DFT results

Formula	Space group	Case	Functional	Remark	Result	observed
SnGe3SeTe3	Pm	point defect Ag_Sn, 1 in every 4 substituted	HSE06	-	calculated widest DOS gap near the Fermi level E_F 0.692 eV; calculated HOMO-LUMO gap 0.000 eV	-
Cd3Hg2Se5	Imm2	point defect Cl_Se (site 1 of 3), Cl doping level: 4%	HSE06	-	calculated widest DOS gap near the Fermi level E_F 0.758 eV; calculated HOMO-LUMO gap 0.000 eV	-
3R-copper indium oxide	-	-	HSE06	-	calculated widest DOS gap near the Fermi level E_F 1.685 eV; calculated HOMO-LUMO gap 1.685 eV	-
RbScS2O8	P-3	neutral point defect v_O (4-fold site), 36-atom supercell	HSE06	doubtful: the cells may differ in a second way, such as a distortion that only some of them made, so their differences needn't come from the stated change	calculated widest DOS gap near the Fermi level E_F 5.618 eV; calculated HOMO-LUMO gap 5.618 eV	-
rhombohedral BiAlO3	-	-	DD-RSH-CAM	-	calculated widest DOS gap near the Fermi level E_F 4.761 eV; calculated HOMO-LUMO gap 4.761 eV	-
CdAlSbTe	R3m	point defect Bi_Te, 1 in every 7 substituted	HSE06	-	calculated widest DOS gap near the Fermi level E_F 1.206 eV; calculated HOMO-LUMO gap 0.000 eV	-
wurtz-stannite MgCu2SiSe4	-	substitutional boron impurity at the copper site, 1 of 8 replaced	PBEsol+U	-	calculated widest DOS gap near the Fermi level E_F 1.140 eV; calculated HOMO-LUMO gap 1.140 eV	-
SrLaFeSnO6	Pc	-	HISS	not the ground state	calculated widest DOS gap near the Fermi level E_F 4.231 eV; calculated HOMO-LUMO gap 4.231 eV; highest spin magnetic moment among all atomic sites 4.241 μ_B	-
t-zirconia	-	point defect Pb_Zr, 1 in every 8 substituted	HSE06	-	calculated widest DOS gap near the Fermi level E_F 4.339 eV; calculated HOMO-LUMO gap 4.339 eV	undoped ZrO2 (tetragonal, P42/nmc): band gap = 5.8 eV
In2AlPSb2	Cm	-	HSE06	-	calculated widest DOS gap near the Fermi level E_F 0.781 eV; calculated HOMO-LUMO gap 0.781 eV	-
GaAl5N6	P3m1	neutral point defect Al_Ga, 48-atom supercell	AM05	-	calculated widest DOS gap near the Fermi level E_F 3.840 eV; calculated HOMO-LUMO gap 3.840 eV	-
Rb2Cu2HfTe4	C222	point defect Bi_Te, 1 in every 16 substituted	r2SCAN+D3(BJ)-ATM	-	calculated widest DOS gap near the Fermi level E_F 0.930 eV; calculated HOMO-LUMO gap 0.416 eV	-
zinc-blende HgSe	F-43m	Ge substituting for Hg, 1 in 16	HISS	-	calculated widest DOS gap near the Fermi level E_F 0.616 eV; calculated HOMO-LUMO gap 0.616 eV	undoped HgSe (F-43m): band gap = 0.0 eV (zero-gap material)
AlSeO4F	P-1	neutral point defect v_F, 28-atom supercell	r2SCAN+D3(BJ)-ATM	doubtful: the cell, or its vacuum, may be too small for this result	calculated widest DOS gap near the Fermi level E_F 1.324 eV; calculated HOMO-LUMO gap 1.054 eV	-
Cu2ZnI4	I-42m	-	LDA+U	-	calculated widest DOS gap near the Fermi level E_F 2.131 eV; calculated HOMO-LUMO gap 2.131 eV	Cu2ZnI4 (I-42m): band gap = 3.1 eV (film, optical absorption)
Mg2SiTe4	I-42m	As substituting for Te, 1 in 20	HSE06	-	calculated widest DOS gap near the Fermi level E_F 1.397 eV; calculated HOMO-LUMO gap 1.397 eV; M_tot per cell 1 μ_B; highest spin magnetic moment among all atomic sites 0.382 μ_B	-